| Compound | Symmetry | Case | Functional | Result | observed |
|---|---|---|---|---|---|
| scheelite-type PbWO4 | - | - | BEEF-vdW | volume 16.0 Å³/atom | volume 14.81 Å³/atom (290 K, diffraction) |
| NiRuCu3 | Imm2, #44 | +3.38% shear strain between [010] and [100] | DFT-HSE06 | density of states within about 0.2 eV of the Fermi level 0.548 states/eV per atom; energy relative to the unstrained cell 4.500 meV/atom; shear stress 3.694 GPa | - |